DFT results

compound & space group & system & experiment & method & result \\
\hline
SnCdSe$_2$ & P4mm, tetragonal & - & - & rev-vdW-DF2 & density of states within about 0.2 eV of the Fermi energy 0.218 states/eV per atom; avg. Fermi velocity v$_F$ 4.435 10⁵ m/s \\
T2-Al$_2$MgC$_2$ & - & +2.4% biaxial strain in the (0001) plane & unstrained Al2MgC2 (P-3m1): volume 11.49 Å³/atom (298 K, diffraction) & MACE-MPA-0+D3(BJ) (machine-learned potential) & cell volume per atom 11.7 A^3/atom \\
Bi$_2$PbTe$_4$ & I$\bar{4}$m2, tetragonal & - & - & PBEsol & cell volume per atom 35.4 A^3/atom \\
GaPb$_2$SbO$_6$ & P4/mmm, tetragonal & -1% biaxial strain in the (100) plane & - & PBE & c-axis length 8.055 angstrom; crystal density 9.062 g/cm³; average nearest-neighbor distance ⟨d$_{NN}$⟩ 2.121 angstrom; shortest center-to-vertex distance in the Ga coordination polyhedron 1.981 angstrom; maximum first-shell Ga–neighbour separation r$_{max}$ 2.055 angstrom; ε$_{zz}$ (z normal to the (100) plane) 0.707 % \\
NbTaTi$_2$B$_8$ & Pmmm, orthorhombic & - & - & PBEsol & cell volume per atom 8.7 A^3/atom \\
ZnCu$_2$Ni & P4/mmm, tetragonal & -1% biaxial strain in the (001) plane & unstrained ZnCu2Ni (P4/mmm): volume 12.01 Å³/atom (diffraction) & r2SCAN & cell volume per atom 11.4 A^3/atom \\
Sn$_2$SSe & R$\bar{3}$m, rhombohedral & -3% biaxial strain in the (10-10) plane & - & PET-OMAD-S (machine-learned potential) & strain energy per atom 8.698 meV per atom; ⟨σ$_∥$⟩ (tension positive) -1.855 GPa \\
K$_5$Cl$_3$Br$_2$ & R$\bar{3}$m, rhombohedral & - & - & PET-OMAD-S (machine-learned potential) & C$_{44}$ 12.74 GPa; Poisson's ratio ν$_H$ in the Hill approximation 0.286; polycrystalline longitudinal sound velocity 3.521 km/s; transverse sound velocity v$_t$ of the polycrystalline aggregate 1.929 km/s; Debye temperature (elastic) 201.2 K \\